{"formula": "Na2O", "sg": "Fm-3m", "case": "-2% uniaxial strain along [001]", "xc": "PET-OMAD-S (machine-learned potential)", "lattice thermal conductivity (κ_xx + κ_yy + κ_zz)/3 at room temperature [W/m-K]": 7.415, "basal-plane (⊥ c) lattice thermal conductivity at room temperature [W/m-K]": 7.521, "c-axis component of the lattice thermal conductivity tensor at room temperature [W/m-K]": 7.202, "κ_l,avg (300 K, no isotope scattering) [W/m-K]": 7.416}
{"formula": "GaAlAs2", "sg": "P3m1", "case": "under 2 GPa pressure", "experiment": "Al0.5Ga0.5As (alloy, F-43m) at ambient pressure: thermal conductivity = 11 W/(m K) (alloy)", "xc": "PET-OMat-S+D3(BJ) (machine-learned potential)", "lattice thermal conductivity (κ_xx + κ_yy + κ_zz)/3 at room temperature [W/m-K]": 34.77, "basal-plane (⊥ c) lattice thermal conductivity at room temperature [W/m-K]": 36.73, "c-axis component of the lattice thermal conductivity tensor at room temperature [W/m-K]": 30.84, "κ_l,avg (300 K, no isotope scattering) [W/m-K]": 35.23}
{"formula": "Be4Te3S", "sg": "P-43m", "xc": "PET-OMAD-S (machine-learned potential)", "lattice thermal conductivity (κ_xx + κ_yy + κ_zz)/3 at room temperature [W/m-K]": 37.95, "κ_l,avg (300 K, no isotope scattering) [W/m-K]": 45.48}
{"formula": "galena (lead sulphide)", "sg": "Fm-3m", "experiment": "thermal conductivity = 2.3 W/(m K) (polycrystal, 295 K, laser flash)", "xc": "PBEsol", "lattice thermal conductivity (κ_xx + κ_yy + κ_zz)/3 at room temperature [W/m-K]": 2.004, "κ_l,avg (300 K, no isotope scattering) [W/m-K]": 2.006}
{"formula": "half-Heusler YNiBi", "sg": "F-43m", "xc": "PET-OMat-S (machine-learned potential)", "lattice thermal conductivity (κ_xx + κ_yy + κ_zz)/3 at room temperature [W/m-K]": 6.820, "κ_l,avg (300 K, no isotope scattering) [W/m-K]": 6.882}
{"formula": "Al2BP3", "sg": "P3m1", "case": "(0001) in-plane biaxial strain of -1.6%", "xc": "PET-OMat-S (machine-learned potential)", "lattice thermal conductivity (κ_xx + κ_yy + κ_zz)/3 at room temperature [W/m-K]": 35.73, "basal-plane (⊥ c) lattice thermal conductivity at room temperature [W/m-K]": 36.08, "c-axis component of the lattice thermal conductivity tensor at room temperature [W/m-K]": 35.03, "κ_l,avg (300 K, no isotope scattering) [W/m-K]": 35.89}
{"formula": "wurtzite CdS", "sg": "P63mc", "case": "+1% biaxial strain in the (0001) plane", "experiment": "unstrained CdS (P63mc): thermal conductivity = 20 W/(m K) (300 K, approximate); unstrained CdS (greenockite, P63mc): thermal conductivity = 14 W/(m K) (in the basal plane), thermal conductivity = 16 W/(m K) (along c)", "xc": "PET-OMat-S (machine-learned potential)", "lattice thermal conductivity (κ_xx + κ_yy + κ_zz)/3 at room temperature [W/m-K]": 15.06, "basal-plane (⊥ c) lattice thermal conductivity at room temperature [W/m-K]": 14.80, "c-axis component of the lattice thermal conductivity tensor at room temperature [W/m-K]": 15.59, "κ_l,avg (300 K, no isotope scattering) [W/m-K]": 15.72}
{"formula": "zinc blende cadmium(II) telluride", "sg": "F-43m", "experiment": "thermal conductivity = 0.06 W/(cm K), or 6 W/(m K) (298 K, approximate value)", "xc": "PBEsol", "lattice thermal conductivity (κ_xx + κ_yy + κ_zz)/3 at room temperature [W/m-K]": 6.538, "κ_l,avg (300 K, no isotope scattering) [W/m-K]": 6.704}